Calculated properties

compound, symmetry, system, measured, functional, result
hexagonal Ga4Se3S, "P63mc, No. 186", -1.2% uniaxial strain along [1-100], -, HSE06+D3(BJ), computed smallest direct gap 2.104 eV
tetragonal YNbO4, I41/a, +2% biaxial strain in the (001) plane, "unstrained YNbO4 (C2/c): band gap = 4.1 eV (powder, absorption edge and luminescence excitation)", DFT-HSE06, computed smallest direct gap 5.513 eV; median energy of the optical transitions 9.712 eV
n-butane (C4H10), -, -1.2% biaxial strain in the (001) plane, -, SCAN, computed smallest direct gap 7.526 eV
orthorhombic SrCu3InS4, "Ama2, No. 40", -, -, DFT-r2SCAN, computed smallest direct gap 1.220 eV